Calculated properties

We ran r²SCAN on a (021)-oriented surface of ThGeO [Cmcm] (remark: on (021), with the saddle 0.06 eV below the gas) and found that its kinetic barrier to dissociative adsorption of NH3 gas with the r2SCAN meta-GGA is 0.00 eV.
When β-Si3N4 [P6_3/m] is calculated with r²SCAN, the enthalpy of formation is -1.3 eV atom⁻¹. When it is measured, the formation enthalpy is -828 kJ/mol (powder, 298.15 K, fluorine combustion calorimetry).
We ran r2SCAN+U on FeAsO4 [I-4] and found that its density is 3.03 g cm⁻³. In experiments on FeAsO4 (monoclinic, P21/c), the density is 4.32 g/cm³ (single crystal, specific gravity).
When CuBe2AlTe3Se [P1] is calculated with HSE06, the enthalpy of formation is -0.6 eV atom⁻¹.
We ran revTPSS on TaPt9Pb2 [P-3m1] and found that its net spin moment is 0.0 μB/atom.
We ran PET-MAD, on structures that it relaxed and DFT didn't on the (40-41) surface of Ce3Y5O13 [R-3] (remark: on (40−41), C next to Y, H to O) and found that its MLIP energy of adjacent coadsorbed CH4 fragments (MLIP-relaxed structures) is 0.26 eV.
We ran r²SCAN on a (3-1-21)-oriented surface of MgBe2(PO4)2 [R3] and found that its surface energy γ is 0.9 J/m2.
When TlBO2 [R-3c] is calculated with r2SCAN+rVV10, the density is 6.81 g cm⁻³, the energy relative to competing phases is 40 meV/atom and the cohesive energy of the solid is 5.53 eV atom⁻¹.
When a dilute Ga solute in HfGe [P63/mmc] is calculated with r²SCAN, the Ga solution enthalpy is 0.82 eV, the heat of solution of gallium at its solubility limit is 1.11 eV, the misfit volume of Ga is 0.6 Å³ and the solution enthalpy difference (at saturation minus from the element) is 0.29 eV.
When CsY3Zr5N9 [P3m1] is calculated with r2SCAN+rVV10, the average volume per atom is 14 A^3/atom.
We ran r²SCAN on Au7Al16As [Fm-3m] and found that its average volume per atom is 18 A^3/atom.
We ran HSE06 on Cs2Rb6K4Na2Si4Te3F24 [R-3m] and found that its calculated min. direct gap is 2.95 eV and its calculated energy gap including spin-orbit interaction is 2.72 eV.
We ran r²SCAN on Ca3GeO [Pnma] and found that its average volume per atom is 21 A^3/atom. When it is measured, the volume is 21.12 Å³/atom (diffraction).
We ran r²SCAN on NaLiNi2Ga3 [R3m] and found that its density is 5.54 g cm⁻³, its cohesive energy of the solid is 3.17 eV atom⁻¹ and its N(EF) is 0.315 per eV per atom.
When Ruddlesden-Popper Sr2CoO4 is calculated with r²SCAN, the density is 5.54 g cm⁻³, the energy relative to competing phases is 18 meV/atom, the cohesive energy of the solid is 5.11 eV atom⁻¹ and the N(EF) is 0.29 per eV per atom.
We ran HSE06 on MgHgZn2Te4 [I-42m] and found that its calculated min. direct gap is 1.88 eV and its calculated energy gap including spin-orbit interaction is 1.58 eV.